First-principles data

We ran HSE06 on InAl3P2As2 (space group Amm2) and found that its volume is 23 Å³/atom.
When Mo3Ag (space group P2/m) is calculated with r2SCAN, the volume is 16 Å³/atom.
When BaSnO3 (space group No. 167) is calculated with rigid-ion Morse (force field) (remark: doubtful), the volume is 14 Å³/atom. Experimentally, BaSnO3 (Pm-3m) has a volume of 13.87 Å³/atom (diffraction).
We ran PET-OMat-S (machine-learned potential) on InGeTe2 (space group No. 166) (-1% uniaxial strain along [1-100]) and found that its volume is 29 Å³/atom.
When EuLaZnIn (space group No. 44) is calculated with r2SCAN, the volume is 29 Å³/atom.
When MgAs2O6 (space group P-31m) (-1.6% uniaxial strain along [11-20]) is calculated with SevenNet-l3i5 (machine-learned potential), the volume is 10 Å³/atom.
We ran PBEsol on Cd2Ni3Si (space group No. 166) and found that its volume is 13 Å³/atom.
We ran PET-OMAD-S (machine-learned potential) on MgHf2In (space group No. 225) and found that its volume is 21 Å³/atom.